DFT results

SnPSe3 in P21/c, no. 14, -3% uniaxial strain along [100], other dimensions held; PBE; mh* (harmonic average over directions) 0.745 m0; energy relative to the unstrained structure 3.958 meV per atom; longitudinal stress in uniaxial tension (+) or compression (−) -1.480 GPa
β-carborundum; LDA; atomic volume 10 Å³/atom; vs observed: volume 10.35 Å³/atom (diffraction)
m-hafnium dioxide, -3% uniaxial strain along [010]; PBE; longest O bond length in the first coordination shell 2.280 angstrom; mean transverse normal strain 1.119 %
zirconium nitride bromide, 2D sheet, -2% biaxial strain in its plane; LDA; lowest optical-branch frequency at the BZ center (negative for an imaginary mode) 37.21 cm⁻¹
cubic perovskite lead titanium oxide, started as Pmmm; SevenNet-l3i5 (machine-learned potential); atomic volume 13 Å³/atom; vs observed: PbTiO3 (P4mm): volume 12.63 Å³/atom (diffraction)
Nb3Ti2Ge3 in P63/mcm, no. 193; PET-OMat-S (machine-learned potential) (remark: without LO-TO splitting); ω_max(Γ) 385 cm⁻¹
MoCo2 in Fd-3m, -2.4% biaxial strain in the (001) plane; EAM (force field); atomic volume 13 Å³/atom
wurtzite SiGe in P63mc, no. 186; PBE+SOC (remark: doubtful: it includes the strain energy of another functional's geometry); formation energy 0.1 eV per atom